## TaAuCu in P-6m2
r2SCAN meta-GGA results
mean atomic volume: 15.4 A^3/atom

## monoclinic scandium orthoniobate in C2/m, #12, (001) biaxial strain, ε = +2.4%
r2SCAN+D3(BJ)-ATM results
mean atomic volume: 14.1 A^3/atom

## trigonal Ta3TiW2C3 in P3m1, #156
GGA-PBEsol results
mean atomic volume: 13.0 A^3/atom

## tetragonal IrPt2Zn in P4/mmm, #123
optB88-vdW results
mean atomic volume: 14.9 A^3/atom

## cubic AuPdSb in F-43m, #216
DFT-LDA results
mean atomic volume: 20.6 A^3/atom

## A15 Ti3Au
PET-OMAD-S (machine-learned potential) results
mean atomic volume: 16.0 A^3/atom
measured: volume = 16.54 Å³/atom (diffraction)

## monoclinic AlB3As4 in Cm, #8
PET-OMat-S (machine-learned potential) results
mean atomic volume: 16.2 A^3/atom

## MnP-type palladium monosilicide in Pnma, #62
MS0 results
mean atomic volume: 14.5 A^3/atom
measured: volume = 14.51 Å³/atom (diffraction)

## As2SeSCl2 in Pm
vdW-DF3-opt2 results
mean atomic volume: 23.7 A^3/atom

## Lu2ZrO5 in C2/c
r2SCAN meta-GGA results
mean atomic volume: 13.7 A^3/atom

## tetragonal Ti2RhPt in P4/mmm, #123
GGA-PBEsol results
mean atomic volume: 14.7 A^3/atom

## antifluorite disodium selenide in Fm-3m, #225
PET-OMat-S (machine-learned potential) results
mean atomic volume: 26.8 A^3/atom
measured: volume = 26.31 Å³/atom (diffraction)

## orthorhombic Sr2MgAs2 in Cmc2_1, #36
r2SCAN meta-GGA results
mean atomic volume: 28.9 A^3/atom

## MgBiS2I in C2/m
DFT-LDA results
mean atomic volume: 24.7 A^3/atom

## tetragonal chromous oxide in P4_2/mmc, #131
GGA-PBEsol results
remark: not the ground state
mean atomic volume: 11.2 A^3/atom

## monoclinic Bi2SeTe2 in C2/m, #12
HSE06+D3(BJ) results
mean atomic volume: 30.6 A^3/atom

## orthorhombic ordered Ba0.5Ca0.5PdO3 in Amm2, #38
r2SCAN meta-GGA results
mean atomic volume: 12.4 A^3/atom

## monoclinic MgMn5SSe5 in Cm, #8
GGA-PBEsol results
remark: not the ground state
mean atomic volume: 18.1 A^3/atom

## L10 VIr in P4/mmm, #123, (100) biaxial strain, ε = +1%
GGA-PBEsol results
mean atomic volume: 13.6 A^3/atom
measured: unstrained VIr (P4/mmm): volume = 14.00 Å³/atom (diffraction)

## tetragonal VGeS4 in I4_1md, #109
HSE12s results
mean atomic volume: 18.5 A^3/atom

## hexagonal lithium niobite in P6_3/mmc, #194, uniaxial strain ε = -1% along [11-20]
PET-OMat-S+D3(BJ) (machine-learned potential) results
mean atomic volume: 9.5 A^3/atom
measured: unstrained LiNbO2 (P63/mmc): volume = 9.66 Å³/atom (diffraction)

## orthorhombic W2NbCN2 in Imm2, #44
r2SCAN meta-GGA results
mean atomic volume: 11.2 A^3/atom

## trigonal ordered Sr0.5Ca0.5AuP in P-3m1, #164
r2SCAN meta-GGA results
mean atomic volume: 22.0 A^3/atom

## orthorhombic ordered Cs0.5Rb0.5Li2Sb in Pmm2, #25
HSE06 hybrid DFT results
mean atomic volume: 30.8 A^3/atom